First-principles data

## Mg2N2Zr (space group P-3m1, no. 164), under uniaxial strain of -3% in the [0001] direction
PET-OMat-S (machine-learned potential) results
energy relative to the unstrained cell: 6.329 meV/atom
uniaxial stress, positive in tension: -4.936 GPa

## Sr2Ca2Ru4SiGe3 (space group I4mm)
PET-OMAD-S (machine-learned potential) results
bulk modulus: 54 GPa

## CuI (space group F-43m, no. 216), at the lattice parameters of CuAt
DFT (PBEsol) results
remark: without LO-TO splitting
highest zone-center phonon: 101 cm⁻¹
measured: unstrained CuI (F-43m): highest zone-centre phonon 126 cm⁻¹ (300 K, inelastic neutron scattering)

## ordered Ga0.5Al0.5P0.5Sb0.5 (space group R3m, no. 160)
LAK results
hole mass (harmonic mean over directions): 0.172 m_e

## ordered KLiSe0.25S0.25Te0.5 (space group I4mm, no. 107)
SCAN results
remark: doubtful: it includes the strain energy of another functional's geometry
formation energy: -1.3 eV per atom

## Ge3Ni2O8 (space group C2/m, no. 12)
HSE06 hybrid DFT results
formation energy: -1.6 eV per atom

## Ba2LaO6Ta (space group R-3, no. 148), uniaxial ε_[1-100] = +2.4%, ε⊥ = 0
HSE06 hybrid DFT results
remark: doubtful: a reported test of magnetic order or of stability may not show what is said of it
energy relative to the unstrained cell: 5.528 meV/atom

## ordered SnSi1.5Ge0.5C2 (space group P3m1, no. 156), under uniaxial strain of +0.5% in the [11-20] direction
PET-MAD-S 1.6 (machine-learned potential) results
lowest optical phonon at the zone centre (negative if imaginary): 76.57 cm⁻¹